Calculations on Mg3Sc4Hf (space group P4/mmm) with HISS yield a calculated VBM–CBM gap of 0.00 eV. In experiments on GaTaO4 (P2/c), the band gap is 4.61 eV (powder, diffuse reflectance). With DFT-HSE06, we obtain for gallium tantalate (GaTaO$_4$) (space group F-43m) a calculated VBM–CBM gap of 6.38 eV. With DFT-HSE06, we obtain for Sr2CdAgIn2 (space group Cm) a calculated VBM–CBM gap of 0.00 eV. With DFT-PBEsol, we obtain for BaBeSi (space group Pnma) a calculated VBM–CBM gap of 0.00 eV. With BLYP+U+SOC, we obtain for MgAu$_2$SiTe$_4$ (space group I-42m) a calculated VBM–CBM gap of 0.00 eV. Calculations on Cu$_2$ZnBr$_4$ (space group I-42m) with vdW-DF-cx yield a calculated VBM–CBM gap of 1.38 eV. With DFT-PBEsol, we obtain for ordered W$_{0.5}$Mo$_{0.5}$ (space group C2/m) (on the lattice of TaMo) a calculated VBM–CBM gap of 0.00 eV. Calculations on magnesium cyanamide (MgCN$_2$) (space group R-3m) with DFT-HSE06 yield a calculated VBM–CBM gap of 5.06 eV. Experimentally, Cu2ZnSnSe4 (I-4) has a band gap of 1.0 eV (kesterite, approximate value). With LDA (VWN), we obtain for kesterite Cu2ZnSnSe4 (space group I-4) a calculated VBM–CBM gap of 0.00 eV. Calculations on Pb2Zn3S2Se3 (space group R3m) with DFT-HSE06 yield a calculated VBM–CBM gap of 0.93 eV. Calculations on Zr$_2$Cu$_2$Si$_2$AsP (space group P4mm) with DFT-r2SCAN yield a calculated VBM–CBM gap of 0.00 eV. With DFT-PBEsol, we obtain for CuAgCoBr$_4$ (space group I-4) (+1.5% uniaxial strain along [110]) a calculated VBM–CBM gap of 0.48 eV. In experiments on TiTe2 (P-3m1), the band gap is 0 eV (metallic, no gap). Calculations on TiTe2 (space group P63mc) with rMS-RPBEl yield a calculated VBM–CBM gap of 0.00 eV. Calculations on MgCdZn4S6 (space group Pmm2) with DD-RSH-CAM yield a calculated VBM–CBM gap of 3.77 eV. With HISS, we obtain for Sr$_2$Cr$_3$As$_2$O$_2$ (space group I-4m2) (at 4 GPa) a calculated VBM–CBM gap of 0.00 eV. Calculations on trigonal VWS2Te2 (space group P3m1) (at the lattice parameters of NbWS2Te2) with PBEsol+DMFT yield a calculated VBM–CBM gap of 0.00 eV. Calculations on ScHf$_3$Ti$_2$ (space group P-62m) with DFT-HSE06 yield a calculated VBM–CBM gap of 0.00 eV. Measurements on GaAl2N3 (alloy, P63mc) find a band gap of 4.87 eV (film, optical transmittance and reflectance). With DFT-HSE06, we obtain for GaAl2N3 (space group I-4m2) (-4.5% uniaxial strain along [001]) a calculated VBM–CBM gap of 4.41 eV. With DFT-HSE06, we obtain for SnAlF5 (space group Immm) a calculated VBM–CBM gap of 5.03 eV. Experiment gives MgTi2O5 (Cmcm) a band gap of 3.6 eV (298 K). With B3LYP, we obtain for magnesium dititanate (MgTi$_2$O$_5$) (space group Cmcm) a calculated VBM–CBM gap of 4.79 eV. Calculations on NaZnCdGaO4 (space group I-4) with DFT-HSE06 yield a calculated VBM–CBM gap of 2.82 eV. With rVV10, we obtain for Br$_2$ICl (space group C2/m) (+1.5% biaxial strain in the (001) plane) (remark: doubtful: it relaxed to a cell whose proportions differ from the given one's by over 8%) a calculated VBM–CBM gap of 0.92 eV. With DFT (LDA), we obtain for TiW3 (space group P4/mmm) a calculated VBM–CBM gap of 0.00 eV. Calculations on GaAl$_4$P$_2$As$_3$ (space group I-4m2) (-0.75% uniaxial strain along [110]) with HISS yield a calculated VBM–CBM gap of 2.37 eV.